Computed values

hexagonal Nb₄AlC₃ [#194] was studied in r²SCAN+rVV10, where its bulk modulus equals 230 GPa.
orthorhombic Lu₂Ir₃B₆ [#65] was studied in r2SCAN meta-GGA, where its bulk modulus equals 241 GPa.
Within r2SCAN meta-GGA, W3I7 [P21/c] is found to have a bulk modulus of 4 GPa.
Within r2SCAN meta-GGA, rhombohedral Ti₃Ni₄Zn [#166] is found to have a bulk modulus of 171 GPa.
cubic YMn₇O₁₂ [#204] was studied in r2SCAN meta-GGA, where its bulk modulus equals 213 GPa.
Within r2SCAN meta-GGA, hexagonal Zr₄Ga₃C₆ [#194] is found to have a bulk modulus of 197 GPa.
Co8Ni [I4/mmm] was studied in r2SCAN meta-GGA, where its bulk modulus equals 205 GPa.
Within r2SCAN meta-GGA, monoclinic In₂V₂O₇ [#12] is found to have a bulk modulus of 150 GPa.
scheelite LuVO₄ was studied in r2SCAN meta-GGA, where its bulk modulus equals 166 GPa. Experiment gives LuVO4 (I41/amd) a bulk modulus of 147 GPa (powder, high-pressure X-ray diffraction in methanol-ethanol).
Ba3Bi4O12 [Im-3m] was studied in r²SCAN+rVV10, where its bulk modulus equals 126 GPa.
Within r²SCAN+U, orthorhombic Li₂FeScO₄ [#74] is found to have a bulk modulus of 128 GPa.
Within r2SCAN meta-GGA, Mg5Tc2 [P63/mmc] is found to have a bulk modulus of 64 GPa.
Within r2SCAN meta-GGA, triclinic Ba₁₅HfZr₄Ti₁₂O₄₈ [#1] is found to have a bulk modulus of 129 GPa.
tetragonal Sc₄GeSe₃ [#139] was studied in r²SCAN+rVV10, where its bulk modulus equals 88 GPa.
MgCuAg2 [I4/mmm] was studied in r2SCAN meta-GGA, where its bulk modulus equals 95 GPa.
chalcopyrite AgInTe₂ was studied in r²SCAN+rVV10, where its bulk modulus equals 45 GPa. Measurements on AgInTe2 (I-42d) find a bulk modulus of 34.01 GPa (powder).